PBEsol run on BeZnSeTe (P3m1, No. 156) finished: unit-cell parameter a = 3.960 Å, lattice parameter c = 6.520 Å, mass per unit volume = 5.268 g/cm³, average distance from each atom to its closest neighbor = 2.329 Å, minimum distance from Be to its nearest neighbors = 2.222 Å, first-shell Be bond distance (max.) = 2.432 Å
PBEsol run on LaAl2Ge2 (P-3m1, No. 164), uniaxial [0001] strain of +1% finished: unit-cell parameter a = 4.266 Å, lattice parameter c = 7.001 Å, mass per unit volume = 5.089 g/cm³, average distance from each atom to its closest neighbor = 2.659 Å, minimum distance from La to its nearest neighbors = 3.101 Å, first-shell La bond distance (max.) = 3.101 Å [experiment: unstrained LaAl2Ge2 (P-3m1): a = 4.297, c = 7.013 Å (powder, X-ray diffraction)]
r²SCAN run on CaGaN (P4/nmm, No. 129) finished: unit-cell parameter a = 3.561 Å, lattice parameter c = 7.505 Å, mass per unit volume = 4.321 g/cm³, average distance from each atom to its closest neighbor = 2.031 Å [experiment: a = 3.57, c = 7.558 Å (Z phase, filled θ-CuTi type); CaGaN (phase not stated): density 4.268 g/cm³ (tetragonal, X-ray density)]
PBEsol run on rock-salt RbI, under an applied pressure of 2 GPa finished: unit-cell parameter a = 6.991 Å, mass per unit volume = 4.128 g/cm³, average distance from each atom to its closest neighbor = 3.496 Å, minimum distance from I to its nearest neighbors = 3.496 Å, first-shell I bond distance (max.) = 3.496 Å, relative volume change = -12.14 % [experiment: RbI (Fm-3m) at ambient pressure: density 3.549 g/cm³ (single crystal, 300 K); RbI (rock-salt, Fm-3m) at ambient pressure: a = 7.34 Å (298 K, powder X-ray diffraction)]
PBEsol run on B2 RuAl (Pm-3m) finished: unit-cell parameter a = 2.976 Å, mass per unit volume = 8.070 g/cm³, average distance from each atom to its closest neighbor = 2.577 Å, minimum distance from Al to its nearest neighbors = 2.577 Å, first-shell Al bond distance (max.) = 2.577 Å [experiment: a = 2.992 Å (quoted from Fleischer et al.), density 7.95 g/cm³ (B2)]
PBEsol run on rock-salt HfN (Fm-3m, No. 225), under an applied pressure of 5 GPa finished: unit-cell parameter a = 4.476 Å, mass per unit volume = 14.26 g/cm³, average distance from each atom to its closest neighbor = 2.238 Å, minimum distance from N to its nearest neighbors = 2.238 Å, first-shell N bond distance (max.) = 2.238 Å, relative volume change = -1.682 % [experiment: HfN (Fm-3m) at ambient pressure: density 14 g/cm³ (theoretical density); HfN (fcc, Fm-3m) at ambient pressure: a = 4.518 Å]
PBEsol run on ordered AlP0.5Sb0.5 (P-4m2, No. 115) finished: unit-cell parameter a = 4.107 Å, lattice parameter c = 5.824 Å, mass per unit volume = 3.494 g/cm³, average distance from each atom to its closest neighbor = 2.473 Å, minimum distance from P to its nearest neighbors = 2.425 Å, first-shell P bond distance (max.) = 2.425 Å
PBEsol run on RuNi (R-3m, No. 166) finished: unit-cell parameter a = 2.587 Å, lattice parameter c = 12.45 Å, mass per unit volume = 11.03 g/cm³, average distance from each atom to its closest neighbor = 2.557 Å
PBEsol run on α-MoB2 finished: unit-cell parameter a = 3.015 Å, lattice parameter c = 3.282 Å, mass per unit volume = 7.556 g/cm³, average distance from each atom to its closest neighbor = 1.958 Å, average distance from Mo to its 12 nearest neighbors = 2.392 Å [experiment: a = 3, c = 3.1 Å (hexagonal), density 7.78 g/cm³ (hexagonal, theoretical density)]
PBEsol run on cristobalite-type BPO4 (I-4), at 4.5 GPa finished: unit-cell parameter a = 4.228 Å, lattice parameter c = 6.649 Å, mass per unit volume = 2.956 g/cm³, average distance from each atom to its closest neighbor = 1.472 Å, minimum distance from P to its nearest neighbors = 1.535 Å, first-shell P bond distance (max.) = 1.535 Å [experiment: BPO4 (H0_7, I-4) at ambient pressure: a = 4.341, c = 6.653 Å; BPO4 (high-cristobalite type, I-4) at ambient pressure: density 2.76 g/cm³ (flotation)]
PBEsol run on diamond-cubic Ge (Fd-3m, No. 227), under an applied pressure of 0.5 GPa finished: unit-cell parameter a = 5.658 Å, mass per unit volume = 5.328 g/cm³, average distance from each atom to its closest neighbor = 2.450 Å, minimum distance from Ge to its nearest neighbors = 2.450 Å, first-shell Ge bond distance (max.) = 2.450 Å, relative volume change = -0.728 % [experiment: Ge (diamond cubic, Fd-3m) at ambient pressure: density 5.35 g/cm³ (given as specific gravity); Ge (diamond, Fd-3m) at ambient pressure: a = 5.658 Å (table headed low temperature)]
r²SCAN run on YAuGe (P6_3mc, No. 186) finished: unit-cell parameter a = 4.423 Å, lattice parameter c = 7.408 Å, mass per unit volume = 9.485 g/cm³, average distance from each atom to its closest neighbor = 2.738 Å [experiment: a = 4.406, c = 7.301 Å (single crystal, 295 K, single-crystal X-ray diffraction)]
r²SCAN run on Sr2ZnN2 (I4/mmm, No. 139) finished: unit-cell parameter a = 3.858 Å, lattice parameter c = 12.81 Å, mass per unit volume = 4.679 g/cm³, average distance from each atom to its closest neighbor = 2.116 Å [experiment: a = 3.857, c = 12.935 Å (diffraction)]
PBEsol run on SrAl4 (Fmmm) (remark: doubtful: the k-mesh, or the interpolation on it, may be too coarse) finished: unit-cell parameter a = 6.233 Å, unit cell dimension b = 6.245 Å
PBEsol run on rock-salt TiN (Fm-3m) finished: unit-cell parameter a = 4.207 Å, mass per unit volume = 5.521 g/cm³, average distance from each atom to its closest neighbor = 2.103 Å, average distance from Ti to its 6 nearest neighbors = 2.103 Å [experiment: a = 4.249 Å, density 5.4 g/cm³ (cubic, 293 K)]
r²SCAN run on ZrTa2C3 (P-3m1) finished: unit-cell parameter a = 3.210 Å, lattice parameter c = 7.877 Å, mass per unit volume = 11.56 g/cm³, average distance from each atom to its closest neighbor = 2.254 Å
PBEsol run on wurtzite SiC, under an applied pressure of 6 GPa finished: unit-cell parameter a = 3.055 Å, lattice parameter c = 5.014 Å, mass per unit volume = 3.285 g/cm³, average distance from each atom to its closest neighbor = 1.871 Å, minimum distance from Si to its nearest neighbors = 1.871 Å, first-shell Si bond distance (max.) = 1.884 Å [experiment: SiC (2H (wurtzite), P63mc) at ambient pressure: a = 3.08, c = 5.05 Å; SiC (2H wurtzite, P63mc) at ambient pressure: density 3.2 g/cm³ (single crystal, X-ray density, X-ray diffraction)]
PBEsol run on zinc-blende AlP (F-43m, No. 216) finished: unit-cell parameter a = 5.476 Å, mass per unit volume = 2.344 g/cm³, average distance from each atom to its closest neighbor = 2.371 Å, minimum distance from P to its nearest neighbors = 2.371 Å, first-shell P bond distance (max.) = 2.371 Å [experiment: a = 5.451 Å (cubic), density 2.4 g/cm³ (cubic, 300 K)]
r²SCAN run on TiAgAl2 (P3m1) finished: unit-cell parameter a = 2.872 Å, lattice parameter c = 9.196 Å, mass per unit volume = 5.299 g/cm³, average distance from each atom to its closest neighbor = 2.797 Å
PBEsol run on GaAlBAs3 (P3m1, No. 156), (11-20) biaxial strain, ε = +1% finished: unit-cell parameter a = 3.818 Å, lattice parameter c = 9.571 Å, mass per unit volume = 4.602 g/cm³, average distance from each atom to its closest neighbor = 2.272 Å, minimum distance from Al to its nearest neighbors = 2.397 Å, first-shell Al bond distance (max.) = 2.461 Å
PBEsol run on rock-salt SrS (Fm-3m), at 6 GPa finished: unit-cell parameter a = 5.787 Å, mass per unit volume = 4.101 g/cm³, average distance from each atom to its closest neighbor = 2.894 Å, minimum distance from Sr to its nearest neighbors = 2.894 Å, first-shell Sr bond distance (max.) = 2.894 Å, relative volume change = -8.813 % [experiment: SrS (Fm-3m) at ambient pressure: a = 6.02 Å (298 K); SrS (cubic, Fm-3m) at ambient pressure: density 3.7 g/cm³ (288 K)]
PBEsol run on α-Ta2C (P-3m1, No. 164) finished: unit-cell parameter a = 3.095 Å, lattice parameter c = 4.922 Å, mass per unit volume = 15.21 g/cm³, average distance from each atom to its closest neighbor = 2.178 Å, minimum distance from C to its nearest neighbors = 2.178 Å, first-shell C bond distance (max.) = 2.178 Å [experiment: a = 3.1, c = 4.93 Å (hexagonal), density 15.1 g/cm³ (298 K)]
PBEsol run on marcasite FeS2 (Pnnm), +1.5% uniaxial strain along [001] finished: unit-cell parameter a = 4.346 Å, unit cell dimension b = 5.332 Å, lattice parameter c = 3.397 Å, mass per unit volume = 5.062 g/cm³, average distance from each atom to its closest neighbor = 2.194 Å, minimum distance from Fe to its nearest neighbors = 2.194 Å [experiment: FeS2 (marcasite, Pnnm): a = 4.447, b = 5.429, c = 3.385 Å (single crystal, 160 K, Pnnm setting, single-crystal X-ray diffraction, on the paper's own axes); unstrained FeS2 (marcasite, Pnnm): density 4.8 g/cm³]
r²SCAN run on ordered Ge0.75Si0.25 (P3m1, No. 156), (0001) biaxial strain, ε = -3% finished: unit-cell parameter a = 3.830 Å, lattice parameter c = 6.578 Å, mass per unit volume = 4.888 g/cm³, average distance from each atom to its closest neighbor = 2.374 Å, minimum distance from Ge to its nearest neighbors = 2.361 Å, first-shell Ge bond distance (max.) = 2.452 Å
r²SCAN run on Ba2N (R-3m), +2.4% biaxial strain in the (0001) plane finished: unit-cell parameter a = 4.109 Å, lattice parameter c = 22.81 Å, mass per unit volume = 4.310 g/cm³, average distance from each atom to its closest neighbor = 2.789 Å, minimum distance from N to its nearest neighbors = 2.789 Å, first-shell N bond distance (max.) = 2.789 Å [experiment: unstrained Ba2N (R-3m): a = 4.029, c = 22.425 Å (293 K, diffraction)]
PBEsol run on AlB2-type YB2 (P6/mmm, No. 191), under an applied pressure of 12 GPa finished: unit-cell parameter a = 3.206 Å, lattice parameter c = 3.747 Å, mass per unit volume = 5.502 g/cm³, average distance from each atom to its closest neighbor = 2.112 Å, minimum distance from B to its nearest neighbors = 1.851 Å, first-shell B bond distance (max.) = 1.851 Å [experiment: YB2 (AlB2 type, P6/mmm) at ambient pressure: a = 3.298 Å, density 5.05 g/cm³ (calculated from the unit cell)]
PBEsol run on Heusler LiAg2Sn (Fm-3m) finished: unit-cell parameter a = 6.549 Å, mass per unit volume = 8.072 g/cm³, average distance from each atom to its closest neighbor = 2.836 Å [experiment: a = 6.592 Å (293 K, diffraction)]
PBEsol run on B1 CaO finished: unit-cell parameter a = 4.768 Å, mass per unit volume = 3.435 g/cm³, average distance from each atom to its closest neighbor = 2.384 Å, average distance from Ca to its 6 nearest neighbors = 2.384 Å [experiment: a = 4.811 Å, density 3.4 g/cm³ (cubic, 293 K)]
PBEsol run on RhCuAl2 (Fm-3m, No. 225) finished: unit-cell parameter a = 5.939 Å, mass per unit volume = 6.990 g/cm³, average distance from each atom to its closest neighbor = 2.572 Å
PBEsol run on AlSb (F-43m) finished: unit-cell parameter a = 6.168 Å, mass per unit volume = 4.210 g/cm³, average distance from each atom to its closest neighbor = 2.671 Å, average distance from Sb to its 4 nearest neighbors = 2.671 Å [experiment: a = 6.136 Å (298 K), density 4.26 g/cm³ (300 K)]
r²SCAN run on HfSiC2 (R3m), +1% uniaxial strain along [0001] finished: unit-cell parameter a = 3.291 Å, lattice parameter c = 16.84 Å, mass per unit volume = 7.271 g/cm³, average distance from each atom to its closest neighbor = 1.972 Å, minimum distance from Hf to its nearest neighbors = 2.099 Å, first-shell Hf bond distance (max.) = 2.231 Å
PBEsol run on zinc-blende ZnO finished: unit-cell parameter a = 4.559 Å, mass per unit volume = 5.706 g/cm³, average distance from each atom to its closest neighbor = 1.974 Å, minimum distance from Zn to its nearest neighbors = 1.974 Å, first-shell Zn bond distance (max.) = 1.974 Å [experiment: a = 4.47 Å (zinc-blende); ZnO (zincite, P63mc): density 5.66 g/cm³ (293 K)]